DFT results

At the DFT-r2SCAN level, Ca12Al14O33 (I-4) shows a volume of 14.5 Å³/atom.
Measurements on Co2FeGe (Fm-3m) find a saturation moment per atom of 1.39 μB (at 4.2 or 5 K). According to r2SCAN+D3, full-Heusler Co2FeGe has a net moment of 1.50 μB/atom.
When YbS (Fm-3m) is measured, the volume is 22.87 Å³/atom (diffraction). At the OFR2 level, rock-salt YbS (Fm-3m) shows a volume of 20.7 Å³/atom.
In experiments on MoSe2 (P63/mmc), the static permittivity is 17.8 (2H, in the basal plane, infrared reflectivity). According to HSE06+D3, 2H-MoSe2 (P63/mmc) has a static permittivity of 13.7.
At the r2SCAN0 level, PbVO3Cl (Pnma) shows a volume of 16.1 Å³/atom.
In the lab, GaN (F-43m) shows a band gap of 3.28 eV (zincblende, 0 K). According to rVV10, zinc-blende GaN (F-43m) has a calculated least direct gap of 1.34 eV.
Experimentally, BaH2 (Pnma) has a volume of 18.54 Å³/atom (diffraction). According to DFT-PBEsol, orthorhombic barium hydride has a volume of 17.5 Å³/atom.
At the r2SCAN+rVV10 level, TbB4 (terbium tetraboride) (P4/mbm) shows an elastic constant C33 of 463 GPa, an elastic constant C44 of 121 GPa and an elastic constant C66 of 143 GPa.
According to HSEsol, tetragonal CsO2 (I4/mmm) (remark: in its own antiferromagnetic order) has a net moment of 0.00 μB/atom.
When Sb2S3 (Pnma) is measured, the bulk modulus is 27.2 GPa (300 K, synchrotron powder XRD). According to DFT-PBEsol, stibnite antimony trisulfide (Pnma) has a bulk modulus of 30 GPa.
According to rev-vdW-DF2, pseudo-hollandite Cr5Se8Tl has an energy of formation of -0.52 eV/atom.
Measurements on Li3N (P6/mmm) find a band gap of 2.2 eV (300 K). According to r2SCANh, α-lithium nitride has a calculated band gap of 2.08 eV.
Experimentally, C2MgNa2O6 (R-3) has a bulk modulus of 71.1 GPa (single crystal, synchrotron single-crystal XRD in a diamond-anvil cell to 13.7 GPa). According to DFT-PBEsol, C2MgNa2O6 (R-3) has a bulk modulus of 69 GPa.
In the lab, TeCl4 (C2/c) shows a cohesive energy of 2.11 eV per atom (heats of formation). According to r2SCAN+rVV10, TeCl4 (tellurium tetrachloride) (C2/c) has a cohesive energy of 2.35 eV per atom.
At the SCAN level, C15 LaRu2 shows an energy of formation of -0.12 eV/atom.
As measured, CaB6 (Pm-3m) has a bulk modulus of 170 GPa (powder, synchrotron XRD in a diamond anvil cell at room temperature). According to r2SCAN+D3, CaB6 (Pm-3m) has a bulk modulus of 158 GPa.
In experiments on FeSi (P213), a = 4.483 Å. At the PBE0 level, ε-iron monosilicide shows a lattice constant a of 4.495 Å.
Experimentally, KCuF3 (I4/mcm) has a volume of 13.48 Å³/atom (diffraction). At the r2SCAN-L level, perovskite potassium copper fluoride (I4/mcm) shows a volume of 13.3 Å³/atom.
In experiments on BiSBr (Pnma), a = 8.02, b = 4.01, c = 9.7 Å (diffraction, on the paper's own axes). According to SCAN, demicheleite-(Br) (bismuth sulfobromide) has a lattice constant a of 8.290 Å, a lattice constant b of 4.061 Å and a lattice constant c of 10.086 Å.
According to vdW-DF2, AgI3O9Pd (P-1) has a calculated band gap of 1.30 eV.
Measurements on B3Ni4 (Pnma) find a = 11.954, b = 2.982, c = 6.568 Å (diffraction, on the paper's own axes). According to PBE+D3, B3Ni4 (Pnma) has a lattice constant a of 11.838 Å, a lattice constant b of 2.972 Å and a lattice constant c of 6.512 Å.
Experiment gives CaFeO6Si2 (C2/c) a bulk modulus of 120 GPa (hedenbergite). According to r2SCAN+rVV10, Reuss's bound, as under hydrostatic pressure, hedenbergite (CaFeO6Si2) has a bulk modulus of 121 GPa.
Experimentally, LiZnN (F-43m) has a band gap of 1.98 eV (photoacoustic spectroscopy). At the LC-ωPBE level, LiZnN (F-43m) (on the r2SCAN structure) shows a calculated band gap of 6.95 eV.
According to r2SCAN0, layered LiCoO2 (R-3m) (on the r2SCAN+U structure) has a calculated band gap of 5.66 eV.